In experiments on unstrained SiC (cubic, F-43m), the smallest direct gap is 6.0 eV (300 K). carborundum [P3m1] (+1.2% biaxial strain in the (10-10) plane) was studied in HSE06@PBE, where its calculated lowest direct bandgap equals 3.896 eV.
Within WC, SnCa₃S [Pm3̄m] (on the lattice of Ca3GeS) (remark: doubtful: the gap is so narrow that the bands may be crossed or inverted) is found to have a calculated lowest direct bandgap of 0.021 eV.
Within GFN1-xTB (tight binding), B₄SbP₃ [P4̄3m] (+1% biaxial strain in the (110) plane) is found to have a calculated lowest direct bandgap of 1.495 eV.
Within revPBE, Al₃PAs₂ [Imm2] (-1% uniaxial strain along [100]) is found to have a calculated lowest direct bandgap of 1.645 eV.
Measurements on unstrained WS2 (3R, R3m) find a smallest direct gap of 2.06 eV (77 K, A exciton transition energy, exciton binding not added). Within DFT (PBE), rhombohedral tungsten(IV) sulfide (-4.5% biaxial strain in the (0001) plane) is found to have a calculated lowest direct bandgap of 2.059 eV.
Within LAK, AlScY₂O₆ [Fm3̄m] (on the lattice of Y2FeAlO6) is found to have a calculated lowest direct bandgap of 3.330 eV.
Experiment gives unstrained AlN (2H, P63mc) a band gap of 6.2 eV (direct). Within GW (G₀W₀@PBE), wurtzite aluminium nitride (-1.5% biaxial strain in the (11-20) plane) is found to have a calculated lowest direct bandgap of 5.769 eV.
Within HSEsol, HfGe₃O₈ [I4/mmm] is found to have a calculated lowest direct bandgap of 0.992 eV.
HfTi3O8 [Cm] (+1% biaxial strain in the (100) plane) was studied in DFT (PBEsol), where its calculated lowest direct bandgap equals 2.474 eV.
As measured, PbSe (Fm-3m) has a smallest direct gap of 0.29 eV (rocksalt, 300 K, direct). Within HSEsol, B1 lead monoselenide is found to have a calculated lowest direct bandgap of 0.613 eV.
Within hybrid DFT (HSE06), SnCdO₂ [I4mm] is found to have a calculated lowest direct bandgap of 1.649 eV.
Bi₃SbTe₆ [R3m] was studied in hybrid DFT (HSE06), where its calculated lowest direct bandgap equals 0.654 eV.
Within HSE06@PBE, Pb₃S₂Se [I4/mmm] (+0.8% biaxial strain in the (001) plane) is found to have a calculated lowest direct bandgap of 0.806 eV.
As measured, Ba0.5Sr0.5TiO3 (alloy, Pm-3m) has a smallest direct gap of 3.96 eV (film, optical transmittance). ordered Ba₀.₅Sr₀.₅TiO₃ [Cm] (+5.4% shear strain between [100] and [010]) was studied in DFT (LDA), where its calculated lowest direct bandgap equals 2.608 eV.
Within hybrid DFT (HSE06), Al₂GaP₂N [P3m1] is found to have a calculated lowest direct bandgap of 0.515 eV.
Within hybrid DFT (HSE06), a two-dimensional (2D) nanosheet of Sc₂Ge₂S₅ is found to have a calculated lowest direct bandgap of 1.453 eV.